Computed values

TiMo2 in Cmcm, No. 63 was studied in PBEsol, where its longitudinal speed of sound in a polycrystal equals 6.074 km/s, its transverse speed of sound in a polycrystal equals 2.980 km/s and its elastic Debye temperature equals 401.0 K.

wurtzite-derived ZnSiN2 (ε_biax = +1% in the (001) plane, all other strains zero) was studied in r2SCAN+D3(BJ) (remark: without LO-TO splitting), where its highest zone-center phonon equals 941 cm-1.

Within LDA, WP2 in C2/m, No. 12 is found to have a volume of 14.2 Å³/atom. Experimentally, it has a volume of 14.60 Å³/atom (diffraction).

Rb2InBiBr6 in R3, No. 146 was studied in vdW-DF3-opt1 (remark: doubtful: it relaxed to a cell whose proportions differ from the given one's by over 8%), where its formation energy equals -1.40 eV/atom.

Within HSE06, InSb-IV in Cmcm, No. 63 is found to have a volume of 28.0 Å³/atom. In the lab, InSb (F-43m) shows a volume of 34.12 Å³/atom (diffraction).

Within HSE06, K2CdGeSe4 in I-4, No. 82 is found to have a volume of 31.4 Å³/atom.

Mg6La4CdAg in Fmm2 was studied in HSE06, where its density of states within about 0.4 eV of the Fermi level equals 0.687 states/eV per atom.

C40 VSi2 in P6222, No. 180 (+2% (11-20) biaxial strain) was studied in PBEsol, where its density of states within about 0.2 eV of the Fermi level equals 0.617 states/eV per atom, its energy relative to the unstrained cell equals 14.36 meV/atom and its mean in-plane stress, positive in tension equals 8.758 GPa.

Sr2EuAl in P4mm, No. 99 was studied in HISS, where its bulk modulus equals 17 GPa.

Within LDA, MnCoNiTl in F-43m is found to have a magnetic moment of 1.17 μB/atom.

Within r2SCAN, Mg2Ta2O7 in C2/m, No. 12 is found to have a static dielectric constant of 14.0.

L12 CoPt3 (+3% (001) biaxial strain) was studied in LDA, where its magnetic moment equals 0.73 μB/atom. Experimentally, unstrained Co0.25Pt0.75 (Pm-3m) has a saturation moment per atom of 0.61 μB.